{"formula": "C11H7N", "sg": "P21", "case": "at 6 GPa", "experiment": "C11H7N (P21) at ambient pressure: volume = 10.20 Å³/atom (100 K, diffraction)", "xc": "HSE06+D3", "mean atomic volume [A^3/atom]": 7.9}
{"formula": "BaCaGeS4", "sg": "P21/m", "case": "-3% uniaxial strain along [100]", "xc": "PET-OMat-S (machine-learned potential)", "mean atomic volume [A^3/atom]": 25.9}
{"formula": "monoclinic KH₂PO₃Se", "sg": "Cm", "xc": "PBEsol", "mean atomic volume [A^3/atom]": 14.7}
{"formula": "orthorhombic Lu₃Se₂S", "sg": "Immm", "xc": "PBEsol", "mean atomic volume [A^3/atom]": 20.6}
{"formula": "monoclinic C₄H₇BrINS₂", "sg": "Cc", "case": "uniaxial strain ε = -3% along [100]", "experiment": "unstrained C4H7BrINS2 (Cc): volume = 14.56 Å³/atom (293 K, diffraction)", "xc": "r2SCAN+D3(BJ)", "mean atomic volume [A^3/atom]": 13.8}
{"formula": "Nb5WCo4", "sg": "P4/mmm", "xc": "r2SCAN+rVV10", "mean atomic volume [A^3/atom]": 14.5}
{"formula": "monoclinic HfTiS₃Se", "sg": "Pm", "case": "biaxially strained by +1.5% in the (100) plane", "xc": "r2SCAN+D3(BJ)", "mean atomic volume [A^3/atom]": 21.9}
{"formula": "SbN3", "sg": "R3", "xc": "MACE-MPA-0 (machine-learned potential)", "mean atomic volume [A^3/atom]": 14.4}
{"formula": "trigonal Er₂CF₂", "sg": "P3̄m1", "xc": "PBEsol", "mean atomic volume [A^3/atom]": 14.3}
{"formula": "rhombohedral barium iridium sulfide Ba₄IrS₆", "sg": "R3̄c", "xc": "MACE-MPA-0 (machine-learned potential)", "mean atomic volume [A^3/atom]": 28.0}
{"formula": "Ga3Al3N4P2", "sg": "P3m1", "xc": "MACE-MPA-0 (machine-learned potential)", "mean atomic volume [A^3/atom]": 13.6}
{"formula": "orthorhombic intermetallic ZrNb₂Pt", "sg": "Ama2", "case": "under 6 GPa", "xc": "r2SCAN", "mean atomic volume [A^3/atom]": 17.6}
{"formula": "Pd6SbTe2", "sg": "I4mm", "case": "at 2.5 GPa", "xc": "PET-OMat-S (machine-learned potential)", "mean atomic volume [A^3/atom]": 19.1}
{"formula": "rhombohedral intermetallic Ta₂W₃Ti₂", "sg": "R3̄m", "xc": "r2SCAN", "mean atomic volume [A^3/atom]": 16.5}
{"formula": "SrGa2As2", "sg": "R-3m", "xc": "PBEsol", "mean atomic volume [A^3/atom]": 24.0}
{"formula": "NaAuO2", "sg": "Cmcm", "xc": "PET-OMat-S (machine-learned potential)", "mean atomic volume [A^3/atom]": 16.0}